Simulation summary

NiPtF6 in R-3, -1.5% biaxial strain in the (10-10) plane by PBEsol -> largest spin moment on one atom 1.608 μB, energy relative to the unstrained cell 1.613 meV/atom, mean in-plane stress, positive in tension -1.434 GPa
LiFeCl6 in P-1, on the lattice of LiRuCl6 by M08-SO -> largest spin moment on one atom 3.687 μB
CoC2N2S2 in C2/m, monoclinic by r²SCAN+rVV10+SOC -> largest spin moment on one atom 2.538 μB, largest orbital moment on one atom, in size 0.083 μB [expt.: ordered moment 3.02 μB (for Co, at 1.5 K, by neutron diffraction, on a powder)]
KCoO2 in P4/nmm, tetragonal by LDA+U (remark: not the ground state) -> largest spin moment on one atom 2.995 μB
MgVI4 in R-3m, rhombohedral, +3.6% strain applied along the [11-20] axis by optB88-vdW+U -> largest spin moment on one atom 2.737 μB
alpha-molybdenum trichloride by r2SCAN -> largest spin moment on one atom 1.867 μB
copper metasilicate in Pmma, orthorhombic, -1.5% strain applied along the [010] axis by PBEsol+SOC (remark: not the ground state) -> largest spin moment on one atom 0.633 μB, largest orbital moment on one atom, in size 0.063 μB
MnAlF5 in Immm, orthorhombic, +2.4% biaxial strain in (100), no Poisson relaxation by r2SCAN -> largest spin moment on one atom 4.427 μB, energy relative to the unstrained cell 10.95 meV/atom, mean in-plane stress, positive in tension 5.670 GPa [expt.: unstrained MnAlF5 (phase not stated): ordered moment 4.05 μB (for Mn, 1.2 K)]
HgMn4S2Te3 in R3m, rhombohedral by MS0 (remark: not the ground state) -> largest spin moment on one atom 4.555 μB
LaFeF6 in Fm-3m, -1.6% biaxial strain in the (110) plane by HSE06 -> largest spin moment on one atom 4.273 μB, energy relative to the unstrained cell 3.961 meV/atom, mean in-plane stress, positive in tension -2.089 GPa
MnZn3Te4 in P-42m, tetragonal, -0.8% (110) biaxial strain by vdW-DF2 -> largest spin moment on one atom 4.103 μB
Mg2Mn2S3Se in R3m, rhombohedral by SOGGA (remark: not the ground state) -> largest spin moment on one atom 4.282 μB